DFT results

Task: estimate the DFT (PBEsol) result for rhombohedral BeHg3SeTe3 (R3m, no. 160).
Answer: elastic constant C44 14.92 GPa, Poisson's ratio (Hill average) 0.349, longitudinal speed of sound in a polycrystal 3.016 km/s, transverse speed of sound in a polycrystal 1.454 km/s and elastic Debye temperature 156.8 K

Q: What does DFT-LDA give for orthorhombic CeCoSi3 (Fmm2, no. 42)?
A: The volume is 15 Å³ per atom.

Task: estimate the r2SCAN meta-GGA result for ZnTiN2 (I-42d) (+1.5% biaxial strain in the (001) plane).
Answer: energy relative to the unstrained cell 2.735 meV/atom and mean in-plane stress, positive in tension 2.493 GPa

Q: What does LDA+SOC give for cubic ScCuIn (F-43m, no. 216) (at the lattice parameters of ScZnIn)?
A: The density of states within about 0.2 eV of the Fermi level is 1.213 states/eV per atom and the mean Fermi velocity is 2.591 10⁵ m/s.

Task: estimate the HSE06+D3(BJ) result for trigonal NbMoS3Se (P3m1, no. 156) (+0.75% [11-20] uniaxial strain).
Answer: volume 18 Å³ per atom

Q: What does N12 give for orthorhombic ScNbB2 (Amm2, no. 38)?
A: The density of states within about 0.2 eV of the Fermi level is 0.649 states/eV per atom and the mean Fermi velocity is 3.098 10⁵ m/s.

Q: What does HSE06 hybrid DFT give for tetragonal TaPt2Cu (I4/mmm, no. 139)?
A: The lowest optical phonon at the zone centre (negative if imaginary) is 121.8 cm⁻¹.

Q: What does HSE06 hybrid DFT give for Rb2ThCl4IBr (Cm) (on the lattice of Cs2ThCl4IBr)?
A: The calculated band gap is 5.5 eV.

Q: What does GAM give for hexagonal PbTe (P63/mmc, no. 194) (+0.8% [11-20] uniaxial strain)?
A: The energy relative to the unstrained cell is 0.213 meV/atom and the uniaxial stress, positive in tension is 0.259 GPa.

Q: What does HSE06 hybrid DFT give for cubic ScIrCu6 (Fm-3m, no. 225)?
A: The calculated band gap is 0.0 eV.

Task: estimate the CHGNet 0.3.0 (machine-learned potential) result for MnP-type VS.
Answer: volume 14 Å³ per atom
In the lab, it shows a volume of 14.11 Å³/atom (diffraction).

Q: What does DFT (PBEsol) give for orthorhombic Mg4ZnO5 (Immm, no. 71) ((010)-plane biaxial strain: -1%)?
A: The energy relative to the unstrained cell is 2.100 meV/atom and the mean in-plane stress, positive in tension is -3.394 GPa.

Task: estimate the PBEsol+DMFT result for trigonal VZr2S3Se3 (P3m1, no. 156).
Answer: largest lasting moment of a d shell in the paramagnet 1.047 μB, largest instantaneous moment of a d shell 2.015 μB and mass enhancement of the quasiparticles 2.001

Task: estimate the r2SCAN meta-GGA result for rhombohedral V2Ta3 (R-3m, no. 166).
Answer: resistivity times mean free path, ρλ (along c) 5.624 10⁻¹⁶ Ω m²

Q: What does LDA (VWN) give for orthorhombic VRuPtAu (Pmmm, no. 47) ((100)-plane biaxial strain: +3%)?
A: The density of states within about 0.2 eV of the Fermi level is 1.043 states/eV per atom, the mean Fermi velocity is 2.527 10⁵ m/s, the spin polarisation near the Fermi level is 46.20 % and the largest spin moment on one atom is 0.722 μB.

Task: estimate the HISS result for tetragonal HfZr3Hg2 (P4mm, no. 99).
Answer: volume 22 Å³ per atom

Q: What does r2SCAN meta-GGA give for tetragonal SrSc2In3 (P4/mmm, no. 123)?
A: The volume is 26 Å³ per atom.

Task: estimate the MS1 result for hexagonal Mg6RuIn2 (P-62m, no. 189).
Answer: volume 21 Å³ per atom

Q: What does r2SCAN+rVV10 give for cubic PtPdCo4 (F-43m, no. 216)?
A: The volume is 12 Å³ per atom.

Task: estimate the r2SCAN meta-GGA result for rhombohedral Zr3Nb3N4 (R32, no. 155) (at the lattice parameters of Zr3Mo3N4).
Answer: mean distance to the nearest neighbour 2.163 Å and mean distance from the Nb site to its 4 nearest neighbours 2.153 Å

Task: estimate the MACE-MPA-0 (machine-learned potential) result for orthorhombic BeMgCd2Te2Se2 (Cmm2, no. 35).
Answer: energy of formation -0.6 eV per atom

Task: estimate the r2SCAN meta-GGA result for K2AgYI6 (R3).
Answer: calculated smallest direct gap 3.273 eV

Task: estimate the DFT (PBEsol) result for hexagonal NaIF2 (P63/mmc, no. 194).
Answer: mean electron mass 0.70 electron masses

Q: What does DD-RSH-CAM give for monoclinic ScSbSe3 (P21/m, no. 11) (-2% [100] uniaxial strain)?
A: The calculated band gap is 1.2 eV.